Simulation summary

Ga₂In₄P₃Sb₃ (Cm), +1.6% biaxial strain in the (001) plane by MACE-MPA-0+D3(BJ) (machine-learned potential) => volume per atom 28.2 Å³ per atom
magnesium zinc oxide MgZn₂O₃ (P6₃mc) by rigid-ion Morse (force field) => volume per atom 11.8 Å³ per atom
rocksalt PbTe (Fm-3m) by MACE-MPA-0 (machine-learned potential) => volume per atom 35.4 Å³ per atom; vs measured: volume = 33.60 Å³/atom (diffraction)
TaNbAsP (Pmm2) by r2SCAN meta-GGA => volume per atom 16.7 Å³ per atom
Zr2TiPtSi4 (Pm) by DFT (PBE) => volume per atom 16.3 Å³ per atom
Si3C2Ge (Cm), at 9 GPa by DFT (PBEsol) => volume per atom 12.3 Å³ per atom
strontium iron lead oxide SrFe₂PbO₆ (P4/mmm) by MACE-MPA-0 (machine-learned potential) => volume per atom 12.3 Å³ per atom
Fe₅Pt₂Ni₃ intermetallic (P4/mmm) by DFT (PBEsol) => volume per atom 11.9 Å³ per atom
tantalum tin sulfide Ta₃SnS₆ (P6₃/mcm) by DFT (PBEsol) => volume per atom 20.6 Å³ per atom
GeO₂ (R32) by rigid-ion Morse (force field) => volume per atom 20.3 Å³ per atom; vs measured: GeO2 (P42/mnm): volume = 9.20 Å³/atom (diffraction)
Ti₂Au₂Rb₂PN₃ (Fmm2) by vdW-DF-cx => volume per atom 23.6 Å³ per atom
PbGePAs (R3m), at 2 GPa by PET-MAD-S 1.6+D3(BJ) (machine-learned potential) => volume per atom 27.1 Å³ per atom
B1 AlP by GFN1-xTB (tight binding) => volume per atom 17.4 Å³ per atom
titanium nickel silicide TiNiSi₄ (Amm2), at 8 GPa by DFT (PBE) => volume per atom 12.7 Å³ per atom
copper lead oxide Cu₂PbO₂ (C2/c), -1.5% biaxial strain in the (010) plane by SevenNet-0 (machine-learned potential) => volume per atom 15.3 Å³ per atom; vs measured: unstrained Cu2PbO2 (C2/c): volume = 15.08 Å³/atom (diffraction)
CdZn2Se3 (P3m1), +1.5% uniaxial strain along [11-20] by DFT (PBE) => volume per atom 25.7 Å³ per atom
barium titanium hafnium oxide BaTi₂HfO₆ (R3) by DFT (PBE) (remark: doubtful) => volume per atom 12.8 Å³ per atom
Au₂Cu intermetallic (P-3m1), -0.75% biaxial strain in the (0001) plane by AM05 => volume per atom 15.2 Å³ per atom
TlGeI₃ (Cmcm) by DFT (PBE) => volume per atom 38.4 Å³ per atom
RuCo (R-3m) by DFT (PBEsol) => volume per atom 11.9 Å³ per atom
AlCu intermetallic (R-3m), -3% biaxial strain in the (0001) plane by DFT (PBEsol) => volume per atom 12.7 Å³ per atom; vs measured: unstrained AlCu (C2/m): volume = 14.03 Å³/atom (diffraction)
lead lanthanum zirconium oxide PbLa₂ZrO₆ (P2₁/c) by DFT (PBEsol) => volume per atom 15.9 Å³ per atom
Ni₂AgSn intermetallic (Fm-3m), +0.8% biaxial strain in the (111) plane by r2SCAN meta-GGA => volume per atom 14.5 Å³ per atom
Al7GaP4As4 (Pmm2) by DFT (PBE) => volume per atom 22.2 Å³ per atom